Formula  Symmetry  System  Method  Result  expt.
MgZr2N3  P-3m1, #164  -  DFT (r2SCAN)  mean atomic volume 11.7 Å^3/atom  -
CdGeTeSe  P3m1, #156  -  MPB, on r2SCAN+rVV10 with the gap of HSE06  minimum waveguide pitch (two guides, λ = 1550 nm) 936 nm  -
LaInO3 (lanthanum indate)  R-3, #148  -  hybrid DFT (HSE06)  mean atomic volume 15.0 Å^3/atom  LaInO3 (Pnma): volume 13.97 Å³/atom (295 K, diffraction)
Rb2SnTe4  P2_1/m, #11  -  r2SCAN+rVV10  theoretical bandgap 0.95 eV  -
In4GaN5  P42/mnm  -  r2SCAN+rVV10 with the gap of HSE06, with independent particles  k_film(193 nm) 1.15; film n at 193 nm 2.21  -
HfNb3  Fm-3m  -  DFT (r2SCAN)  mean atomic volume 18.9 Å^3/atom  -
K4ZnGa12P10  I-43m, #217  -  DFT (r2SCAN)  theoretical bandgap 1.31 eV  -
K3CuIn4Se8  P2_1, #4  -  r2SCAN+rVV10  density ρ 4.73 g cm⁻³; signed distance to the hull of all other phases (positive above) 55 meV/atom; atomisation energy per atom 3.35 eV atom⁻¹  -
Cu2Se (copper(I) selenide)  P-1, #2  -  r2SCAN+rVV10  density ρ 7.05 g cm⁻³; signed distance to the hull of all other phases (positive above) 42 meV/atom; atomisation energy per atom 3.77 eV atom⁻¹  Cu2Se (berzelianite, Fm-3m): density 6.836 g/cm³; Cu2Se (phase not stated): cohesive energy 3.34 eV per atom (heats of formation)
Mg3N2 (magnesium nitride)  R-3c, #167  temperature: 300  DFT (PBEsol)  lattice thermal conductivity along the most conductive direction at 300 K from the Boltzmann transport equation with PBEsol 15.54 W/m-K; orientation-averaged κph at 300 K with all elements monoisotopic, from PBEsol Boltzmann transport 15.13 W/m-K; relative contribution of four-phonon processes to the scattering of heat-carrying modes at 300 K, from the Boltzmann transport equation with the PBEsol functional 3.2 %; mean free path at which the normalised cumulative κph reaches 0.5 at 300 K in PBEsol BTE calculations 35.9 nm; a-axis lattice thermal conductivity at 300 K (BTE, PBEsol) 13.97 W/m-K; BTE-calculated LTC parallel to the b axis at 300 K using the PBEsol functional 13.97 W/m-K  -
CuTeBr  P4122  -  optB86b-vdW  heat of formation -0.20 eV atom⁻¹  -
SmEr9Bi2Pt2Sn7Ge3O42  P-3m1, #164  -  DFT (r2SCAN)  density ρ 8.62 g cm⁻³; signed distance to the hull of all other phases (positive above) 25 meV/atom  -